Calculated properties

- ZnSi2S5 (space group C222, orthorhombic): r2SCAN volume 22.1 Å³ per atom
- KCuF4 (space group C2/m, monoclinic): r2SCAN formation energy per atom -2.16 eV atom⁻¹
- KNiO3 (space group P6_3/mmc, hexagonal): r²SCAN+U density ρ 3.52 g/cm3, density of states at the Fermi level 0.81 per eV per atom
- BaMgBeP2 (space group P3m1, trigonal): diffusion Monte Carlo on cohesion (with LDA's fixed nodes, against r²SCAN) ΔE_coh (DMC − DFT) -0.20 eV atom⁻¹
- BaSiB2O6 (space group P1): HSE06 calculated band gap 7.60 eV
- Mn3O2F6 (space group C2/m, monoclinic): r²SCAN+U volume 11.2 Å³ per atom
- RbSc(SeO4)2 (space group P-3, trigonal): r2SCAN volume 16.5 Å³ per atom
- BiTe2Br4 (space group P-1, triclinic): r²SCAN+D4 density ρ 5.18 g/cm3, ΔE vs. competing phases 16 meV/atom
- CeCd (space group P4/mmm, tetragonal): r2SCAN volume 29.3 Å³ per atom [experiment: CeCd (Pm-3m): volume 28.76 Å³/atom (diffraction)]
- Lu2YPt2 (space group P4/mbm, tetragonal): r2SCAN density ρ 12.19 g/cm3, ΔE vs. competing phases 57 meV/atom, crystal binding energy relative to isolated atoms 5.96 eV atom⁻¹, density of states at the Fermi level 0.48 per eV per atom
- chromium vanadate (space group Pnma, orthorhombic): r²SCAN+U calculated band gap 2.36 eV [experiment: CrVO4 (phase II): band gap 2.6 eV]
- NdSn2Sb2 (space group P4/nmm, tetragonal): r²SCAN+rVV10 density ρ 7.26 g/cm3, density of states at the Fermi level 0.486 per eV per atom
- iron antimonate (space group I4_1md, tetragonal): r²SCAN+rVV10 magnetization M 0.00 Bohr magnetons per atom
- Mg4Ni6SiP (space group R-3m, rhombohedral): r2SCAN B 142 GPa, rigidity modulus 83 GPa, modulus of elasticity 209 GPa
- Ag2PdBr4 (space group C2/m, monoclinic): HSE06 calculated band gap 1.33 eV
- La2MgTcO6 (space group P2_1/c, monoclinic): r2SCAN magnetization M 0.00 Bohr magnetons per atom
- AgPbF6 (space group P-1, triclinic): PBE volume 17.8 Å³ per atom
- CaCu3Ni4O12 (space group Im-3, cubic), no spin: r2SCAN formation energy per atom -1.12 eV atom⁻¹
- K2Cr3S4 (space group Fmmm): r²SCAN+rVV10 formation energy per atom -1.07 eV atom⁻¹
- Li3BiF6 (space group P6_3/m, hexagonal): HSEsol volume 11.9 Å³ per atom
- KCrAs2Se7 (space group C2): r2SCAN density ρ 4.01 g/cm3, ΔE vs. competing phases 65 meV/atom, crystal binding energy relative to isolated atoms 2.95 eV atom⁻¹
- LuZr5Ga4 (space group P4/m, tetragonal): r2SCAN maximum local magnetic moment 0.14 μ_B, magnetic polarization J 0.04 T, magnitude of the spin polarization at the Fermi level 3 %, energy gain of the FM state over the most stable alternative spin configuration 2 meV per magnetic atom
- PaF5 (space group I4/m): HSE06 calculated band gap 6.57 eV
- CsSc2AsS2 (space group P-3m1): r2SCAN calculated direct band gap 1.56 eV